PBEsol run on LaMoN3 in R3c finished: volume = 13 Å³/atom
r2SCAN run on Pb₃Cd₂S₃F₄ in C2, No. 5 finished: shear modulus = 20 GPa, Young's modulus = 51 GPa
r2SCAN run on LuNi in Pm-3m finished: net moment = 0.0 μB/atom
DD-RSH-CAM with spin-orbit coupling run on Bi4Se3S3 in Pmc21 finished: calculated band gap = 1.1 eV
r2SCAN+U run on Mn₂InSbO₆ in P1̄, No. 2 finished: density = 5.85 g/cm³
r2SCAN+rVV10 run on GdBi₁₆CrGe₁₄Te₄₈ in P31m, No. 157 (remark: the magnetic order is undecided) finished: largest atomic moment = 7.04 μB, magnetisation = 0.04 T, lead of parallel spins over the best other order = -1 meV per magnetic atom
LDA run on ε-CoSi, compare: mixture finished: volume in LDA = 10.29 Å³ per atom, formation energy in LDA = -0.770 eV per atom; vs measured: formation enthalpy = -94.59 kJ/mol (298 K, Knudsen effusion mass spectrometry)
RPBE run on NaTi9Ta4NS25 in P3, (0001) surface, slab: large (remark: relaxed again to a c axis 11% longer than its try's) finished: adsorption energy of H by RPBE = -0.26 eV
r2SCAN+rVV10 run on β-SnS in Cmcm finished: exfoliation energy = 30.6 meV/Å², exfoliation energy without the dispersion term = 13.4 meV/Å²
PBEsol run on Na4Ni7O16 in P-1 finished: density = 4.26 g/cm³, energy above competing phases = 1 meV/atom
r2SCAN run on Pt₆CuGe in Fm3̄m, No. 225 finished: density = 18.33 g/cm³, cohesive energy = 5.42 eV/atom, states at Fermi level = 0.759 per eV per atom
r2SCAN+rVV10 run on BaSrInO3Cl in P4/nmm finished: net moment = 0.0 μB/atom
PBEsol run on Cs₃Ga₁₃As₁₀ in R3̄, No. 148 finished: shear modulus = 30 GPa, Young's modulus = 74 GPa
vdW-DF-cx run on Ba2N in R-3m finished: net moment = 0.0 μB/atom
r2SCAN run on Co₄Rh₅Zn in P4/mmm, No. 123 finished: largest atomic moment = 2.28 μB, magnetisation = 1.16 T, size of the spin polarisation at Fermi level = 53 %, lead of parallel spins over the best other order = 18 meV per magnetic atom
r2SCAN+rVV10 run on wurtzite GeC finished: volume = 12 Å³/atom
HSE06 run on K₃Ba(CN₂)(OCN)₃ in P1, No. 1 finished: calculated least direct gap = 4.07 eV, calculated band gap with spin-orbit coupling = 4.07 eV
r2SCAN+rVV10 run on LiCa₂I₂Cl₂F in P1̄, No. 2 finished: energy of formation = -2.5 eV/atom
r2SCAN+rVV10 run on MgZn₃Te₄ in P4̄3m, No. 215 finished: shear modulus = 21 GPa, Young's modulus = 54 GPa
r2SCAN run on NiCu₂Au₅ in P4/mmm, No. 123 finished: energy of formation = 0.0 eV/atom
r2SCAN run on CuZr₃S₆ in P31m, No. 157 finished: density = 4.17 g/cm³, energy above competing phases = 33 meV/atom, cohesive energy = 5.46 eV/atom, states at Fermi level = 0.41 per eV per atom
r2SCAN run on ScAlW₃O₁₂ in P2₁3, No. 198 finished: bulk modulus = 60 GPa
r2SCAN run on Ra₃BaSrO(O₂)₄ in P4/nmm, No. 129 finished: energy of formation = -2.1 eV/atom
r2SCAN run on γ-CuBr finished: volume = 23 Å³/atom; vs measured: volume = 23.03 Å³/atom (diffraction)
r2SCAN run on Hf₂Co₃Ni in R3̄m, No. 166 finished: density = 12.01 g/cm³, energy above competing phases = 39 meV/atom, cohesive energy = 5.58 eV/atom, states at Fermi level = 0.70 per eV per atom
HSE06 run on BaPdSnSe4 in I4/mcm finished: calculated least direct gap = 1.82 eV, calculated band gap with spin-orbit coupling = 1.68 eV
r2SCAN run on Sc₂Mo₆O₂₁ in R3̄, No. 148 finished: energy of formation = -2.4 eV/atom
r2SCAN run on Lu₂OsAl₃ in P6₃/mmc, No. 194 finished: energy of formation = -0.5 eV/atom
r2SCAN+rVV10 run on Tl₃In₃SiS₈ in Cc, No. 9 finished: net moment = 0.0 μB/atom
the study of a defect (r2SCAN, along one configuration coordinate) run on Al4P2I3Br3 in I-4, Te on I's site finished: width of the defect's emission band at half its height, at 300 K = 0.37 eV, defect's Huang-Rhys factor = 12.6
HSE06 run on NaCrTiO₄ in Pmmn, No. 59 finished: calculated least direct gap = 3.89 eV
r2SCAN run on Nd5NSe4 in R-3m finished: density = 7.14 g/cm³, energy above competing phases = 46 meV/atom, states at Fermi level = 0.38 per eV per atom